Computed values

Al2Ga2P2BiSb [Pmm2] | PET-OMAD-S (machine-learned potential) | shear modulus (Hill average) 28.37 GPa | Young's modulus (Hill average) 73.45 GPa | Poisson's ratio (Hill average) 0.294 | longitudinal speed of sound in a polycrystal 4.456 km/s | transverse speed of sound in a polycrystal 2.405 km/s | elastic Debye temperature 274.1 K
CuAl [P6/mmm] | SOGGA | lowest optical phonon at the zone centre (negative if imaginary) 52.32 cm⁻¹
rhombohedral CaSrNBr [R3m, No. 160] | PET-MAD-S 1.6 (machine-learned potential) | volume 22.5 Å³/atom
rhombohedral BaPbF$_6$ (barium hexafluoroplumbate) [R-3, No. 148], under +2.25% shear between [1-100] and [0001] | HSE12s | calculated smallest direct gap 5.996 eV
tetragonal AlCu$_2$Pt [P4/mmm, No. 123] | r2SCAN | formation energy -0.50 eV/atom
tetragonal MgSnSSe [P-4m2, No. 115] | PET-OMAD-S (machine-learned potential) | volume 29.4 Å³/atom
tetragonal SnCu$_2$BeTe$_4$ [I-4, No. 82] | r2SCAN | volume 27.1 Å³/atom
orthorhombic AlW [Cmcm, No. 63] | PBEsol (remark: without LO-TO splitting) | highest zone-center phonon frequency 415 cm-1
monoclinic MnPtS$_4$ [P2/m, No. 10] | HSE12s (remark: not the ground state) | largest spin moment on one atom 3.737 μB
rhombohedral Ga$_2$In$_2$AsP$_3$ [R3m, No. 160], P = 2 GPa | SevenNet-0 (machine-learned potential) (remark: without LO-TO splitting) | highest zone-center phonon frequency 423 cm-1
tetragonal CaCsSb [P4/nmm, No. 129] | DD-RSH-CAM | calculated smallest direct gap 2.607 eV
tetragonal ZnBaAsF [P4/nmm, No. 129] | rev-vdW-DF2 (remark: doubtful: it includes the strain energy of another functional's geometry) | formation energy -1.92 eV/atom
rhombohedral AlGa$_2$B$_2$As$_5$ [R3m, No. 160] | PET-OMat-S (machine-learned potential) (remark: without LO-TO splitting) | highest zone-center phonon frequency 645 cm-1
trigonal Cu$_2$AuMg$_3$ [P-3m1, No. 164] | AM05 | volume 15.8 Å³/atom
white tin (tin), ε$_{biax}$ = -0.8% in the (100) plane | r2SCAN | density of states within about 0.2 eV of the Fermi level 0.440 states/eV per atom | mean Fermi velocity 13.33 10⁵ m/s | energy relative to the unstrained cell 0.836 meV/atom | mean in-plane stress, positive in tension -0.640 GPa
rhombohedral GeSbSe$_3$ [R-3, No. 148] | MACE-MPA-0+D3(BJ) (machine-learned potential) | elastic constant C44 5.52 GPa | highest zone-centre vibration of the computed cell 297.1 cm⁻¹ | Poisson's ratio (Hill average) 0.300
CaMoS4 [I41/a] | LDA | mean electron effective mass 0.84 m_e
trigonal selenium, ε$_{biax}$ = -3% in the (10-10) plane | r²SCAN+D3(BJ) | lowest optical phonon at the zone centre (negative if imaginary) 109.3 cm⁻¹ | mean lattice thermal conductivity at 300 K 1.665 W/(m K) | lattice thermal conductivity across the c axis at 300 K 0.820 W/(m K) | lattice thermal conductivity along the c axis at 300 K 3.354 W/(m K) | mean lattice thermal conductivity at 300 K with a single isotope of each element 1.688 W/(m K); vs experiment: unstrained Se (P3121): thermal conductivity 4.52 W/(m K) (along c, 300 K, compiled reference value); unstrained Se (gray, P3121): thermal conductivity 1.31 W/(m K) (in the basal plane, 300 K); unstrained Se (hexagonal, P3121): thermal conductivity 2 W/(m K) (300 K)
monoclinic Zn$_2$Mg$_2$S$_3$Se [Pm, No. 6], under uniaxial strain of +0.8% in the [010] direction | r2SCAN | lowest optical phonon at the zone centre (negative if imaginary) 67.43 cm⁻¹ | mean electronic relative permittivity 4.700 | long-wavelength refractive index (mean over directions) 2.168
zinc blende mercury selenide [F-43m, No. 216], ε = -1.5% along [111], all other strain components zero | N12 | energy relative to the unstrained cell 1.722 meV/atom | uniaxial stress, positive in tension -1.152 GPa
Y5SbBi4 [Immm] | SevenNet-l3i5 (machine-learned potential) (remark: without LO-TO splitting) | highest zone-center phonon frequency 149 cm-1
rhombohedral Pt$_2$RbSe$_3$ [R-3m, No. 166] | HSE06 | formation energy -0.82 eV/atom
rhombohedral ZnCdMgSe$_3$ [R3m, No. 160], same cell size and shape as MgCdZnS$_3$ | HSE06 | calculated band gap 2.55 eV
CuPt-ordered AlInP$_2$ | r²SCAN+rVV10 | calculated smallest direct gap 2.122 eV; vs experiment: Al0.5In0.5P (alloy, F-43m): smallest direct gap 2.69 eV (film, 5 K)